Calculated properties

Sb_Pb (site 1 of 2) in Pb3Cd2S5 (C2/m) (substituted fraction x = 1/9) was studied in HLE17, where its calculated max. energy gap near EF equals 1.539 eV and its calculated HOMO-LUMO energy gap ΔEHL equals 0.000 eV.
Within HSE06+D3(BJ), orthorhombic silicon(IV) selenide is found to have a calculated max. energy gap near EF of 2.644 eV and a calculated HOMO-LUMO energy gap ΔEHL of 2.644 eV. In experiments on SiSe2 (phase not stated), the band gap is 2.4 eV.
Hg_Ga in Cu2Ga2Se3Te (C2) (substituted fraction x = 1/8) was studied in r2SCAN, where its calculated max. energy gap near EF equals 0.515 eV and its calculated HOMO-LUMO energy gap ΔEHL equals 0.000 eV.
KAg3CdC6N6 (P312) was studied in HSE06, where its calculated max. energy gap near EF equals 3.950 eV and its calculated HOMO-LUMO energy gap ΔEHL equals 3.950 eV.
ramsdellite TiO2 (Pnma) was studied in DD-RSH-CAM, where its calculated max. energy gap near EF equals 5.254 eV and its calculated HOMO-LUMO energy gap ΔEHL equals 5.254 eV. In the lab, TiO2 (anatase, I41/amd) shows a band gap of 3.2 eV (bulk value).
Within M06-2X, K2NiF4-type Ca2SiO4 (I4/mmm) is found to have a calculated max. energy gap near EF of 9.103 eV and a calculated HOMO-LUMO energy gap ΔEHL of 9.103 eV.
SnGe2SiO8 (P2/m) was studied in HSE06, where its calculated max. energy gap near EF equals 3.806 eV and its calculated HOMO-LUMO energy gap ΔEHL equals 3.806 eV.
Within HSE06, Ni_C in C (carbon) (Fd-3m) (substituted fraction x = 1/54) (remark: doubtful) is found to have a calculated max. energy gap near EF of 1.927 eV, a M_tot per cell of 0.250 μB and a largest local magnetic moment (spin contribution) of 0.133 μB. When undoped C (diamond, Fd-3m) is measured, the band gap is 5.5 eV (300 K).
SbSBr (antimony sulfide bromide) (C2/m) was studied in r2SCAN, where its calculated max. energy gap near EF equals 1.728 eV and its calculated HOMO-LUMO energy gap ΔEHL equals 1.728 eV. As measured, SbSBr (Pnma) has a band gap of 2.22 eV.
Neutral v_S (next to 1 Ag, 1 Sc and 2 Zr) in ScAgZrS4 (Imma) (supercell of 28 atoms) was studied in HSE06, where its calculated max. energy gap near EF equals 1.412 eV and its calculated HOMO-LUMO energy gap ΔEHL equals 1.412 eV.
Within HSE06, neutral v_S (site 2 of 3) in Ba2HgS3 (Pnma) (supercell of 48 atoms) is found to have a calculated max. energy gap near EF of 1.928 eV and a calculated HOMO-LUMO energy gap ΔEHL of 1.928 eV.
scheelite-type calcium molybdenum oxide was studied in HISS, where its calculated max. energy gap near EF equals 5.563 eV and its calculated HOMO-LUMO energy gap ΔEHL equals 5.563 eV. In experiments on it, the band gap is 3.87 eV (powder, optical band gap).
S_P (site 2 of 6) in GaB2P3 (Cm) (substituted fraction x = 1/12) was studied in r2SCAN+D3(BJ), where its calculated max. energy gap near EF equals 0.307 eV and its calculated HOMO-LUMO energy gap ΔEHL equals 0.000 eV.
Within DD-RSH-CAM, neutral Li_i in K4CdCl6 (tetrapotassium cadmium hexachloride) (R-3c) (supercell of 44 atoms) (remark: doubtful: the k-mesh, or the interpolation on it, may be too coarse) is found to have a calculated max. energy gap near EF of 5.966 eV.
Bi_S in GaS (gallium monosulfide) (R-3m) (substituted fraction x = 1/26) was studied in rVV10, where its calculated max. energy gap near EF equals 0.712 eV and its calculated HOMO-LUMO energy gap ΔEHL equals 0.000 eV. Experimentally, GaS (3-layer polytype, R-3m) has a band gap of 2.55 eV (film, room-temperature photoluminescence).
Bi substituting for S in MgZn3S4 (P-43m) (1 in 16) was studied in HSE06 (remark: doubtful), where its calculated max. energy gap near EF equals 1.134 eV. As measured, Zn0.75Mg0.25S (alloy, P63mc) has a band gap of 3.95 eV (film, 300 K, optical transmission).
stannite-type copper zinc tin sulfide was studied in HSE06, where its calculated max. energy gap near EF equals 1.260 eV and its calculated HOMO-LUMO energy gap ΔEHL equals 1.260 eV.
In_B in c-boron nitride (substituted fraction x = 1/27) was studied in HSE06, where its calculated max. energy gap near EF equals 5.339 eV and its calculated HOMO-LUMO energy gap ΔEHL equals 5.339 eV. Experiment gives undoped BN (zincblende, F-43m) a band gap of 6.36 eV (298 K).
Within HSE06, a neutral Ni-on-Cr antisite in Na2NiCrF7 (Imma) (44-atom cell) (remark: not the ground state) is found to have a calculated max. energy gap near EF of 4.606 eV, a calculated HOMO-LUMO energy gap ΔEHL of 0.000 eV, a M_tot per cell of 18 μB and a largest local magnetic moment (spin contribution) of 2.591 μB.
Pb_Cd in stannite-type Cu2CdGeTe4 (substituted fraction x = 1/5) was studied in LDA, where its calculated max. energy gap near EF equals 0.317 eV and its calculated HOMO-LUMO energy gap ΔEHL equals 0.317 eV.
Within HSE06, neutral v_S (site 1 of 3) in NaAlP2S6 (Fdd2) (supercell of 40 atoms) is found to have a calculated max. energy gap near EF of 3.609 eV and a calculated HOMO-LUMO energy gap ΔEHL of 3.609 eV.
Within r2SCAN+rVV10, Ni_Zn in spinel zinc gallium oxide (Fd-3m) (substituted fraction x = 1/4) (remark: doubtful: the run may have ended in a false, metastable or unconverged electronic or spin state) is found to have a calculated max. energy gap near EF of 0.931 eV and a calculated HOMO-LUMO energy gap ΔEHL of 0.000 eV.
Within HSE06, a neutral Si-on-Ge antisite in SiGe (P4122) (64-atom cell) is found to have a calculated max. energy gap near EF of 1.003 eV and a calculated HOMO-LUMO energy gap ΔEHL of 1.003 eV. Experiment gives Si0.5Ge0.5 (alloy, amorphous) an optical gap of 1.43 eV (film, hydrogenated a-Si,Ge:H, about 50 at.% Ge, magnetron sputtered, Tauc plot).
P_S in Ge6SSeTe4 (P3m1) (substituted fraction x = 1/4) was studied in HSE06, where its calculated max. energy gap near EF equals 0.415 eV and its calculated HOMO-LUMO energy gap ΔEHL equals 0.000 eV.
Ga_Mg in MgCd2HgSe4 (I-42m) (20% Ga-doped) was studied in LDA, where its calculated max. energy gap near EF equals 0.313 eV and its calculated HOMO-LUMO energy gap ΔEHL equals 0.000 eV.
Se substituting for As in a sheet of AsP3 (1 in 12) was studied in TASK, where its calculated max. energy gap near EF equals 1.077 eV and its calculated HOMO-LUMO energy gap ΔEHL equals 1.077 eV.
Bi substituting for Ti in ilmenite NiTiO3 (R-3) (25% Bi) was studied in LDA (remark: not the ground state), where its calculated max. energy gap near EF equals 0.213 eV and its calculated HOMO-LUMO energy gap ΔEHL equals 0.000 eV.
P_Se (site 2 of 2) in Pb3S2Se (Cm) (substituted fraction x = 1/6) was studied in mBJ, where its calculated max. energy gap near EF equals 0.920 eV and its calculated HOMO-LUMO energy gap ΔEHL equals 0.000 eV.
K2MgCl2I2 (I4/mmm) was studied in HSE06, where its calculated max. energy gap near EF equals 4.726 eV and its calculated HOMO-LUMO energy gap ΔEHL equals 4.726 eV.
Neutral v_Se (site 1 of 2) in Cd5ZnS2Se4 (P31m) (supercell of 36 atoms) was studied in HSE06, where its calculated max. energy gap near EF equals 2.269 eV and its calculated HOMO-LUMO energy gap ΔEHL equals 2.269 eV.
Within PBEsol, Ag_Mg in MgZn2S2Se (Cm) (substituted fraction x = 1/6) is found to have a calculated max. energy gap near EF of 1.813 eV and a calculated HOMO-LUMO energy gap ΔEHL of 0.000 eV.
Zn3Se2Te (C222) was studied in PBEsol0, where its calculated max. energy gap near EF equals 2.648 eV and its calculated HOMO-LUMO energy gap ΔEHL equals 2.648 eV.